First-principles data

Calculations on ZrS3 [P2_1/m, #11] (+0.75% uniaxial strain along [100]) with PBEsol on HSE06 bands + spin-orbit coupling yield an electron mobility at 300 K (mean over directions) of 50.49 cm²/(V s), an electron mobility at 300 K (along the stress) of 48.69 cm²/(V s), an electron mobility at 300 K (across the stress, on average) of 51.40 cm²/(V s), a hole mobility at 300 K (mean over directions) of 26.56 cm²/(V s), a hole mobility at 300 K (along the stress) of 19.79 cm²/(V s) and a hole mobility at 300 K (across the stress, on average) of 29.95 cm²/(V s). In experiments on ZrS3 (P21/m), the electron mobility is 10.3 cm²/(V s) (2.3e+16 carriers per cm³, 289 K, Hall mobility, Hall effect). Calculations on Hg2Cd3S4Se [R3m] (+2% biaxial strain in the (0001) plane) with HISS yield a computed band gap of 1.2 eV. With PBEsol+D3(BJ), we obtain for K2AlH5 [P4/mmm] an energy of formation of -0.3 eV/atom. Calculations on chalcopyrite AgAlSe2 with evGW@r2SCAN yield a computed band gap of 2.8 eV. Measurements on it find a band gap of 2.55 eV (chalcopyrite). Calculations on MoWFe6Si4 [I4/mmm, #139] with SCAN (remark: doubtful: it includes the strain energy of another functional's geometry) yield an energy of mixing from WFe3Si2 and MoFe3Si2 in the P4/mmm structure of -0.652 meV/atom. With HSE06, we obtain for CoSn2 [I4/mcm, #140] (remark: without LO-TO splitting) a top optical phonon of 235 cm-1. With r2SCAN+rVV10, we obtain for hexagonal Ni3N (-1.2% biaxial strain in the (10-10) plane) a computed band gap of 0.0 eV. Calculations on MgPd2Ag3 [P6/mmm, #191] with PBEsol (remark: without LO-TO splitting) yield a top optical phonon of 293 cm-1. Calculations on AgP2 [P2_1/c, #14] (+2% biaxial strain in the (100) plane) with PBEsol yield a lowest optical phonon at the zone centre (negative if imaginary) of 56.39 cm⁻¹, a mean lattice thermal conductivity at 300 K of 1.327 W/(m K) and a mean lattice thermal conductivity at 300 K with a single isotope of each element of 1.329 W/(m K). Experimentally, unstrained AgP2 (P21/c) has a thermal conductivity of 1.2 W/(m K) (polycrystal, 295 K, less the electrons' part, lattice part of the measured thermal conductivity). Calculations on Ag2CdTiS2Se2 [Fmm2] with r2SCAN yield a density of 4.990 g/cm³, a mean distance to the nearest neighbour of 2.410 Å, a lattice constant a of 8.120 Å, a lattice constant b of 8.345 Å, a lattice constant c of 11.75 Å and a mean distance from the Ti site to its 4 nearest neighbours of 2.344 Å. With PBEsol, we obtain for ZrAg2In4 [P4/mmm, #123] a bulk modulus of 84 GPa. Calculations on RbAlBr3Cl3 [P1, #1] with PBEsol yield an energy of formation of -1.3 eV/atom. Calculations on Ga5Al3Sb2As6 [Amm2, #38] with r2SCAN yield a volume of 24 Å³/atom. Calculations on In4GaN5 [I-4] with PBEsol0+SOC yield a computed band gap of 1.6 eV. Measurements on Ga0.2In0.8N (alloy, P63mc) find a band gap of 0.98 eV (film, 10 K, photoluminescence). Calculations on Nb3W5 [Im-3m, #229] with PBEsol yield a volume of 16 Å³/atom. With r2SCAN, we obtain for Ca4Bi2O [I4/mmm] (+1.5% shear strain between [100] and [001]) (remark: without LO-TO splitting) a top optical phonon of 316 cm-1. With PET-OMat-S (machine-learned potential), we obtain for AuIn4 [Ccce, #68] a shear modulus (Hill average) of 6.34 GPa, a Young's modulus (Hill average) of 18.12 GPa, a highest zone-centre vibration of the computed cell of 122.2 cm⁻¹, a Poisson's ratio (Hill average) of 0.429, a longitudinal speed of sound in a polycrystal of 2.477 km/s and a transverse speed of sound in a polycrystal of 0.870 km/s. With HSE06, we obtain for Cu2Sb-type MnAlGe [P4/nmm] (at 5 GPa) a computed band gap of 0.0 eV. In experiments on MnAlGe (P4/nmm) at ambient pressure, the band gap is 0 eV (metallic, no gap). With r2SCAN+D3(BJ)-ATM, we obtain for In3GaSe4 [R3m, #160] (+3% biaxial strain in the (0001) plane) a computed band gap of 0.3 eV. With r2SCAN, we obtain for SrCaMgN6C6O6 [R3, #146] an energy of formation of -1.3 eV/atom. With PBEsol, we obtain for In2GaAlSbAs3 [P1] a longitudinal speed of sound in a polycrystal of 4.356 km/s, a transverse speed of sound in a polycrystal of 2.422 km/s and an elastic Debye temperature of 268.5 K. With HSE06, we obtain for L12 TaRh3 (+1.2% uniaxial strain along [001]) a volume of 14 Å³/atom. In experiments on unstrained TaRh3 (Pm-3m), the volume is 14.38 Å³/atom (diffraction). Calculations on YSi [Cmcm, #63] (on the lattice of YGa) with LDA yield a computed band gap of 0.0 eV. When unstrained YSi (Cmcm) is measured, the band gap is 0 eV (metallic, no gap). Calculations on Na2In4I3Cl3 [C2] with WC (remark: doubtful: it includes the strain energy of another functional's geometry) yield an energy of formation of -1.0 eV/atom.